Computed values

rSCAN run on Bi₃SbS₆, 2D sheet finished: theoretical min. direct gap = 1.445 eV
r²SCAN run on MgAgAs-type SnAuSc finished: theoretical E_gap = 0.23 eV
GGA-PBEsol run on SnTaSr₂O₆ (P4/mmm) finished: mass density = 6.915 g/cm^3, average distance from each atom to its closest neighbor = 2.181 Å, a-axis lattice constant = 4.085 Å, c-axis length = 8.215 Å, mean distance d_avg of the 6 nearest atoms from the Ta site = 2.014 Å
SevenNet-l3i5 (machine-learned potential) run on GeZr2O6 (Immm) (remark: without LO-TO splitting) finished: highest optical phonon frequency at Γ = 643 cm^-1
GGA-PBEsol run on Ag2CO3 (P21/m), -1.6% uniaxial strain along [010] (remark: doubtful) finished: harmonic average of the effective mass of holes over crystal directions = 1.064 m_e
MACE-MPA-0 (machine-learned potential) run on ordered Sn₀.₅Si₀.₅Se₂ (Fmm2) finished: formation energy from the elements = -0.32 eV/atom
mBJ run on SnHf₂SiO₈ (Cmm2), (010) plane strained biaxially by +1.5%, remaining dimensions unchanged finished: harmonic average of the effective mass of holes over crystal directions = 2.485 m_e
GGA-PBEsol run on ordered Mg₀.₄Cd₀.₆O (Imm2) finished: formation energy from the elements = -1.68 eV/atom
Stillinger-Weber (force field) run on Cd2Zn2S3Se (P3m1) finished: elastic stiffness c44 = 33.15 GPa, isotropic Poisson ratio (VRH) = 0.287, longitudinal wave velocity of the polycrystalline aggregate = 5.049 km s⁻¹, transverse sound velocity v_t of the polycrystalline aggregate = 2.757 km s⁻¹, Θ_D (elastic) = 322.6 K
GGA-PBE run on AlGa₂In₂P₅ (R3m), pressure: 1 GPa finished: harmonic average of the effective mass of holes over crystal directions = 0.210 m_e
PET-OMAD-S (machine-learned potential) run on zinc-blende ZnS (F-43m), +1.6% biaxial strain in the (001) plane finished: average volume per atom = 19.5 Å3/atom; vs measured: unstrained ZnS (F-43m): volume 19.84 Å³/atom (diffraction)
r²SCAN run on In₆P₅As (P3m1) finished: harmonic average of the effective mass of holes over crystal directions = 0.176 m_e